With LDA, we obtain for monoclinic Ge8SSe7 [Cm] (uniaxial strain ε = -1.5% along [010]) a CBM effective mass of 0.23 mₑ.
With WC, we obtain for monoclinic BiMn2VO7 [Cm] (remark: doubtful: it includes the strain energy of another functional's geometry) a ΔHf of -1.7 eV per atom.
With GLLB-SC, we obtain for tetragonal Sr2ZrTiO6 [I4/m] a calculated Eg of 4.9 eV.
With MACE-MPA-0 (machine-learned potential), we obtain for orthorhombic GaAlAs2 [Pmc2_1] a volume of 24 Å³/atom.
Calculations on orthorhombic W2MoO9 [Cmmm] (uniaxial strain ∥ [001]: +1.5%, transverse dimensions constant) with PBEsol (remark: doubtful: the gap is so narrow that the bands may be inverted) yield a hole effective mass (harmonic mean over directions) of 1.881 mₑ.
Calculations on orthorhombic OsRh3B8 [Amm2] ((001) in-plane biaxial strain of -0.8%) with r²SCAN yield a D(E) averaged from about 0.4 eV below to about 0.4 eV above EF of 0.388 states/eV per atom.
Calculations on tetragonal CuGaO2 [P4mm] with PBE+D3(BJ) (remark: without LO-TO splitting) yield a highest Γ-point phonon frequency of 518 cm-1. Experiment gives CuGaO2 (rhombohedral delafossite, R-3m) a highest zone-centre phonon of 729 cm⁻¹ (Raman spectroscopy).
With PBEsol, we obtain for cubic SrMgHfTiO6 [F-43m] a ρ_calc of 5.764 g/cm³, a ⟨dNN⟩ of 2.117 angstrom, a cell parameter a of 7.939 angstrom and a mean distance between the strontium site and the 12 closest atoms of 2.807 angstrom.
With SevenNet-0 (machine-learned potential), we obtain for tetragonal HfNbTi2O8 [P422] ((100) in-plane biaxial strain of -1.6%) (remark: doubtful: the cells may differ in a second way, such as a distortion that only some of them made, so their differences needn't come from the stated change) a volume of 10 Å³/atom.
Calculations on tetragonal Ga3Al2Sb5 [I-4m2] with PBE yield a calculated Eg of 0.2 eV. In experiments on Al0.4Ga0.6Sb (alloy, F-43m), the band gap is 1.16 eV (300 K, cast ingot, p-type 8.6e17 to 2.8e18 cm-3, optical).
Calculations on tetragonal KLaSn2O6 [P4/mmm] with PBEsol yield a CBM effective mass of 0.21 mₑ.
Calculations on hcp Ir (biaxially strained by -3% in the (0001) plane, cell otherwise fixed) with PBE (remark: without LO-TO splitting) yield a highest Γ-point phonon frequency of 214 cm-1.
With PBE, we obtain for 4H-Si (remark: without LO-TO splitting) a highest Γ-point phonon frequency of 501 cm-1. Experimentally, Si (Fd-3m) has a highest zone-centre phonon of 520 cm⁻¹ (Raman scattering).
With PET-MAD-S 1.6 (machine-learned potential), we obtain for hexagonal TiMo3N4 [P-6m2] a volume of 10 Å³/atom.
Calculations on trigonal NaNbO2 [P3m1] with PW91 yield a volume of 12 Å³/atom. When NaNbO2 (P63/mmc) is measured, the volume is 11.01 Å³/atom (diffraction).
With PBEsol, we obtain for Hf3ZrO8 [I-42m] (+3% biaxial strain in the (100) plane) an E_strained − E_unstrained of 22.61 meV/atom and a mean in-plane stress (negative in compression) of 9.617 GPa.